Computed values

Compound & Symmetry & experiment & Functional & Result \\
\hline
YMoO3 & Pnma & - & HSE06+D3 & calculated smallest valence-to-conduction band separation at the same k-point 2.57 eV; ρ_calc 6.57 g/cm^3 \\
MgHgSi2As4 & I-4 & - & r²SCANh & calculated smallest valence-to-conduction band separation at the same k-point 1.64 eV; calculated band gap including spin-orbit coupling 1.58 eV; ρ_calc 5.13 g/cm^3; decomposition energy (negative if stable) 10 meV per atom \\
GeS4Si & I-4 & - & r²SCANh & calculated smallest valence-to-conduction band separation at the same k-point 3.74 eV; calculated band gap including spin-orbit coupling 3.52 eV; ρ_calc 2.73 g/cm^3; decomposition energy (negative if stable) 14 meV per atom \\
LiNaTe & Pnma & - & HSE06 hybrid DFT & calculated smallest valence-to-conduction band separation at the same k-point 3.13 eV; calculated band gap including spin-orbit coupling 2.89 eV \\
BaAl2O4 & P6322 & BaAl2O4 (P63): optical gap = 6.5 eV (roughly, at 10 K, by ultraviolet excitation spectroscopy, on a powder) & HSE06 hybrid DFT & calculated smallest valence-to-conduction band separation at the same k-point 5.77 eV \\
H3LiMg & R3c & - & HSE06 hybrid DFT & calculated smallest valence-to-conduction band separation at the same k-point 5.45 eV \\
Mg2P2Sr & P-3m1 & - & HSE06 hybrid DFT & calculated smallest valence-to-conduction band separation at the same k-point 2.98 eV; calculated band gap including spin-orbit coupling 2.09 eV \\
Cl4H8HgN2 & Cmce & - & HSE06+D3 & calculated smallest valence-to-conduction band separation at the same k-point 3.15 eV; ρ_calc 2.78 g/cm^3; decomposition energy (negative if stable) 16 meV per atom \\
Bi2FeO6 & C2/c & - & HSE06 hybrid DFT & calculated smallest valence-to-conduction band separation at the same k-point 2.01 eV \\
GaS2 & P-1 & - & HSE06 hybrid DFT & calculated smallest valence-to-conduction band separation at the same k-point 2.16 eV \\
Ag2CuCoO4 & P2/m & - & HSE06 hybrid DFT & calculated smallest valence-to-conduction band separation at the same k-point 1.66 eV; calculated band gap including spin-orbit coupling 1.40 eV \\
rhombohedral iron(III) fluoride & - & - & HSE06 hybrid DFT & calculated smallest valence-to-conduction band separation at the same k-point 5.41 eV \\
CdTe2Zn & I-42d & - & HSE06 hybrid DFT & calculated smallest valence-to-conduction band separation at the same k-point 1.81 eV; calculated band gap including spin-orbit coupling 1.51 eV \\
Ca3Ti2O7 & Cmc21 & band gap = 3.94 eV (single crystal, 300 K, optical absorption), density = 3.75 g/cm³ (annealed at 1200 C) & r²SCANh & calculated smallest valence-to-conduction band separation at the same k-point 3.81 eV; ρ_calc 3.84 g/cm^3; decomposition energy (negative if stable) 10 meV per atom \\
BaO6Sr5 & C2/m & - & HSE06 hybrid DFT & calculated smallest valence-to-conduction band separation at the same k-point 4.44 eV \\
Cu2SiSe3 & Cc & density = 5.15 g/cm³ (β, monoclinic) & r²SCANh & calculated smallest valence-to-conduction band separation at the same k-point 1.38 eV; ρ_calc 5.25 g/cm^3; decomposition energy (negative if stable) -1 meV per atom \\